Calculated properties

Q: What does mBJ give for Pb3Zr2O7 (I4/mmm) (at 12 GPa)?
A: The electron effective mass is 0.48 m_0.

Q: What does GLLB-SC give for matlockite (PbFCl) (P4/nmm) (+1.5% biaxial strain in the (001) plane)?
A: The electron effective mass is 0.51 m_0.

Task: estimate the PBE result for orthorhombic Ge3Si3N8 (Imm2) (biaxially strained by -2% in the (001) plane).
Answer: electron effective mass 0.37 m_0

Q: What does PBE give for ScBiO3 (R3c)?
A: The electron effective mass is 0.69 m_0.

Q: What does PBE give for tetragonal PtLi2F6 (P42/mnm) (biaxially strained by +1% in the (001) plane) (remark: doubtful)?
A: The electron effective mass is 2.35 m_0.

In experiments on Ga2CdS4 (I-4), the electron mass is 0.19 m_e (single crystal, in the basal plane, 10 K, analysis of measured exciton spectra).
Q: What does r2SCAN give for defect chalcopyrite Ga2CdS4 (I-4)?
A: The electron effective mass is 0.23 m_0.

Q: What does AM05 give for triclinic KRbAs2F12 (P-1)?
A: The electron effective mass is 0.93 m_0.

Q: What does PBEsol give for hexagonal TaAlC2 (P63mc)?
A: The electron effective mass is 0.44 m_0.